Computed values

- CrCuOS (Pm), neutral missing Cr atom (6-fold site), pure-element reservoirs, 32-atom supercell: GGA-PBEsol formation energy 1.7 eV
- Si2GeN4 (010) (P2_1/m), thickness t = 7.4 Å: LDA surface formation energy 2.9 J m-2
- TaMoN2 (P-3m1), W substituting for Mo, 1 in 9: GGA-PBEsol substitutional energy 0.4 eV
- ordered CdS0.5Se0.5 (11-20) (R-3m), thickness t = 5.9 Å: PET-OMat-S (machine-learned potential) surface formation energy 0.6 J m-2
- In2SeS (R3m): LDA (VWN) calculated energy gap 0.3 eV
- InAlO3 (R3c), neutral Al on the In site, pure-element reservoirs, 40-atom supercell: GGA-PBEsol formation energy -3.1 eV
- KTl2Bi (Fm-3m), (110) surface, 8.6 Å film: PET-MAD-S 1.6 (machine-learned potential) surface formation energy 0.3 J m-2
- LiGaGe (F-43m): r²SCAN cell volume per atom 18 A^3/atom; vs expt.: LiGaGe (P63mc): volume 17.07 Å³/atom (diffraction)
- WSe2, neutral Se-on-W antisite in a sheet, 36-atom cell: HSE03 EA 4.5 eV
- TiSiO4 (Cmmm), F substituting for O (next to 1 Si and 2 Ti), 6.25% F: GGA-PBEsol (remark: doubtful) net spin magnetic moment per cell 1 μ_B, maximum spin magnetic moment on a single atom 0.234 μ_B
- ordered ZnGe0.5Si0.5N2 (Pc), neutral Si on the Ge site, pure-element reservoirs, 32-atom supercell: GGA-PBEsol formation energy -2.3 eV
- TaGeC2 (P63mc): GGA-PBE (remark: doubtful: it includes the strain energy of another functional's geometry) enthalpy of formation 0.4 eV atom⁻¹
- LaAlO3 (I4/mcm), neutral La-on-Al antisite, 40-atom cell: GGA-PBE average outward displacement of the defect's nearest neighbors 0.258 angstrom, maximum host-atom displacement Δr_max 0.442 angstrom
- Al2Cu3 (001) (C2/m), thickness t = 4.3 Å: GGA-PBE DOS within ~0.2 eV of E_F 0.452 states/eV per atom
- ordered Sn0.2Si0.8C (R3m), neutral missing Sn atom, pure-element reservoirs, 40-atom supercell: GGA-PBEsol formation energy 4.4 eV
- Mo3FeCo2B3 (Amm2): MACE-MPA-0 (machine-learned potential) polycrystalline shear modulus in the Voigt-Reuss-Hill approximation 125.3 GPa, E_VRH 331.4 GPa, ω_max(Γ) of the simulation cell 521.5 cm⁻¹, MoFeB–MoCoB mixing energy (P-62m endmembers as reference) -6.019 meV atom⁻¹, polycrystalline Poisson's ratio ν (Hill average) 0.323, polycrystalline P-wave velocity 7.310 km/s
- NiTeSe (11-20) (P3m1), thickness t = 7.5 Å: WC (remark: doubtful: it includes the strain energy of another functional's geometry) surface formation energy 0.7 J m-2
- GaNO4 (I-4), substitutional Sn impurity at the Ga site, on 1 of 4 sublattice sites: GGA-PBEsol lattice constant a 4.644 angstrom, length of lattice vector c 6.480 angstrom, mean dopant-site bond length (CN = 4) 2.171 angstrom, lattice volume change on a per-atom basis 5.199 %
- L10 FePt (110) (P4/mmm), thickness t = 7.6 Å: GGA-PBEsol surface formation energy 2.6 J m-2
- carbon (R-3m), isolated sheet, 2 ML: optB88-vdW cleavage energy 0.5 J m-2
- alpha-trigermanium tetranitride, neutral missing N atom (site 3 of 4), 28 atoms per supercell: r²SCAN+rVV10 (remark: doubtful) net spin magnetic moment per cell 0.335 μ_B, maximum spin magnetic moment on a single atom 0.033 μ_B
- ordered TaAs0.75P0.25 (C2), neutral missing Ta atom (site 2 of 3), pure-element reservoirs, 32-atom supercell: GGA-PBE formation energy 3.1 eV
- In3PAsSb (P3m1): PET-MAD-S 1.6+D3(BJ) (machine-learned potential) frequency of the lowest Γ-point optical mode (negative values denote imaginary frequencies) 36.14 cm⁻¹
- Pb7SbS8 (Cm), well-separated dopants: GGA-PBEsol minimum Sb–Sb separation 5.908 angstrom
- 1T-hafnium(IV) selenide (P-3m1), isolated sheet, 1 layer thick: r²SCAN calculated energy gap 0.9 eV; vs expt.: HfSe2 (P-3m1): band gap 1.13 eV (n-type)
- ordered GaSe0.5S0.5 (R3m), substitutional Cd impurity at the Ga site (next to 1 Ga and 3 S), x_Cd = 12.5%: PBE+D3 (remark: doubtful) net spin magnetic moment per cell 0.282 μ_B, maximum spin magnetic moment on a single atom 0.028 μ_B
- ordered Sn0.5Ge0.5BrI (P2/m), substitutional Ga impurity at the Sn site, on 1 of 4 sublattice sites: r²SCAN (remark: doubtful: it includes the strain energy of another functional's geometry) substitutional energy 0.8 eV
- AlSc2N3 (P2_1/m), neutral O interstitial, pure-element reservoirs, 24-atom supercell: LDA formation energy -2.0 eV
- ordered Rb0.5K0.5CuO2 (010) (Amm2), thickness t = 9.4 Å: GGA-PBEsol surface formation energy 0.2 J m-2
- AlCuNi (P3m1): GGA-PBEsol DOS within ~0.4 eV of E_F 0.582 states/eV per atom
- SrCuSb (P63/mmc), Ge substituting for Sb, 1 in 8: revPBE+D3(BJ) DOS within ~0.4 eV of E_F 0.145 states/eV per atom
- In5AlP6 (Pm), S substituting for P (site 3 of 6), 1 in 12: PET-MAD-S 1.6 (machine-learned potential) substitutional energy -0.4 eV